First-principles data

formula	space group	system	functional	result	expt.
monoclinic In₅Sn	C2/m	-	DFT-PBEsol	lattice constant a 16.70 Å; lattice constant b 3.423 Å; lattice constant c 5.584 Å; density 7.441 g/cm³; mean distance to the nearest neighbour 3.263 Å; β of the conventional cell 104.4 °	-
damiaoite (PtIn₂)	-	under an applied pressure of 4 GPa	DFT (LDA)	volume 20 Å³ per atom	PtIn2 (Fm-3m) at ambient pressure: volume = 21.37 Å³/atom (diffraction)